First-principles data

compound & symmetry & case & measured & theory & remark & result \\
\hline
cubic CoFeNbSi & F$\bar{4}$3m & - & - & DFT (r2SCAN) & - & Debye temperature from elastic constants 496.2 K \\
kesterite copper zinc germanium selenide & - & - & Cu2ZnGeSe4 (I-42m): Debye temperature 260 K (polycrystal, from elastic constants, from ultrasonic pulse-echo speeds of sound) & PET-OMat-S (machine-learned potential) & - & stiffness matrix element C44 38.02 GPa; Poisson's ratio from the Hill-averaged bulk and shear moduli 0.301; polycrystalline P-wave velocity 4.279 km/s; transverse sound velocity v$_t$ of the polycrystalline aggregate 2.282 km/s; Debye temperature from elastic constants 268.7 K \\
wurtzite-stannite CdCu$_2$S$_4$Si & - & at a pressure of 10 GPa & - & DFT-PBEsol & without LO-TO splitting & maximum zone-center phonon frequency (no LO-TO splitting) 573 cm-1 \\
hexagonal AsCMoTi & P6$_3$mc & - & - & DFT-PBEsol & - & volume per atom 13 Å^3/atom \\
Ba8PdPtP2 & C2/m & - & - & optB88-vdW & doubtful: it includes the strain energy of another functional's geometry & ΔE$_f$ -0.7 eV atom⁻¹ \\
tetragonal Ru$_3$TaZn$_2$ & P4/mmm & - & - & r2SCAN+SOC & - & near-Fermi-level density of states (DOS, window half-width ≈ 0.4 eV) 0.704 states/eV per atom \\
CuSiP2 & P-4m2 & - & - & DFT-PBEsol & - & softest optical mode frequency at q = 0 (negative if unstable) 130.2 cm-1; ab-plane electron-phonon resistivity at room temperature 23.38 μΩ-cm; ρ$_c$ (phonon-limited, 300 K) 52.47 μΩ-cm; total EPC strength λ 0.357; electronic mean free path ℓ at room temperature 7.559 nm \\
YCo3B2 & P6/mmm & - & band gap 0 eV (a metal, no gap) & HSE12s & - & calculated band gap 0.0 eV \\
PbCd2Te3 & Pmn21 & - & - & hybrid DFT (HSE06) & - & calculated lowest direct band-gap energy E$_{dir}$ 2.014 eV \\
MgPd2Cd3 & P6/mmm & - & - & PET-OMat-S (machine-learned potential) & - & softest optical mode frequency at q = 0 (negative if unstable) -45.75 cm-1 \\
monoclinic N$_4$SiSn$_2$ & P2$_1$/m & - & - & DFT (r2SCAN) & - & mean nearest-neighbour (NN) distance of silicon for a coordination number of 4 1.775 Å; mean nearest-neighbour (NN) distance of tin for a coordination number of 4 2.020 Å \\
tetragonal Cd$_2$Hg$_2$MgSe$_5$ & I$\bar{4}$m2 & uniaxially strained by -2.4% along [110] & - & MACE-MPA-0 (machine-learned potential) & - & energy relative to the unstrained structure 1.088 meV atom⁻¹; uniaxial stress σ (positive in tension) -0.464 GPa \\
cubic NbSi & P2$_1$3 & - & - & DFT (r2SCAN) & - & ΔE$_f$ -0.5 eV atom⁻¹ \\
orthorhombic Na$_2$S$_2$Se$_2$SiZn & Fmm2 & +2.4% biaxial strain in (010), no Poisson relaxation & - & DFT (LDA) & - & calculated lowest direct band-gap energy E$_{dir}$ 1.283 eV \\
ZnRh2 & Fd-3m & on the lattice of MgRh2 & - & WC & - & max. atomic spin moment m$_s$ 0.000 Bohr magnetons \\
ZnTe (zinc telluride) & - & [001]–[110] shear strain: +4.5% & - & DFT-PBEsol & - & energy relative to the unstrained structure 5.705 meV atom⁻¹; τ$_{shear}$ 1.452 GPa \\
tetragonal InLa$_2$OZr & P4/mmm & - & - & DFT (r2SCAN) & - & ΔE$_f$ -1.4 eV atom⁻¹ \\
hexagonal Cu$_2$LaSi$_3$ & P6/mmm & - & - & DFT-PBEsol & - & ΔE$_f$ -0.4 eV atom⁻¹ \\
monoclinic Cl$_4$La$_4$SSe$_3$ & Pm & +2.4% biaxial strain in (001), no Poisson relaxation & - & DFT (r2SCAN) & - & calculated lowest direct band-gap energy E$_{dir}$ 1.865 eV \\
trigonal BaLaP$_2$Pd$_2$ & P$\bar{3}$m1 & at a pressure of 6 GPa & - & PET-MAD-S 1.6 (machine-learned potential) & - & softest optical mode frequency at q = 0 (negative if unstable) 86.00 cm-1 \\
trigonal S$_3$SeTe$_4$Zr$_4$ & P3m1 & same cell size and shape as Sn$_4$S$_3$SeTe$_4$ & - & r2SCAN+rVV10 & without LO-TO splitting & maximum zone-center phonon frequency (no LO-TO splitting) 288 cm-1 \\
tetragonal HfNTa & P4/nmm & - & - & BEEF-vdW & - & volume per atom 14 Å^3/atom \\
tetragonal AuInPd$_2$ & P4/mmm & - & - & optPBE-vdW & - & volume per atom 17 Å^3/atom \\
tetragonal K$_6$S$_2$Se & I4/mmm & - & - & DD-RSH-CAM & - & calculated band gap 4.5 eV \\